Computed values

G₀W₀@r2SCAN, plus r2SCAN's shift by spin-orbit coupling gives SrTa2O6 in Pnma, orthorhombic (at the r2SCAN geometry) a calculated direct gap E_g^dir of 5.27 eV. As measured, it has a band gap of 4.4 eV (orthorhombic).
HISS predicts that AuTeI in P21/c, monoclinic (structure relaxed with r2SCAN+rVV10) has a calculated direct gap E_g^dir of 1.60 eV. When it is measured, the optical gap is 0.9 eV (approximate value, spectral reflectance).
r2SCANh predicts that kesterite-type Cu2ZnGeSe4 (at the r2SCAN geometry) has a calculated direct gap E_g^dir of 0.91 eV. Experiment gives it a band gap of 1.38 eV (powder, diffuse reflectance).
B3LYP gives β-SiC a calculated direct gap E_g^dir of 6.34 eV. Experimentally, SiC (F-43m) has a smallest direct gap of 6.0 eV (cubic, 300 K).
HSEsol predicts that otavite (CdCO3) in R-3c, rhombohedral has a calculated direct gap E_g^dir of 5.64 eV.
B3LYP predicts that RbBa2P5O15 in Pc, monoclinic has a calculated direct gap E_g^dir of 7.29 eV.
PBE+D3 gives Nowotny–Juza LiZnP a calculated direct gap E_g^dir of 1.83 eV.
B3LYP gives rock-salt BaSe in Fm-3m, cubic (structure relaxed with r2SCAN+rVV10) a calculated direct gap E_g^dir of 3.51 eV. In the lab, it shows a smallest direct gap of 3.66 eV (NaCl type, single crystal, 2 K, direct gap at X point).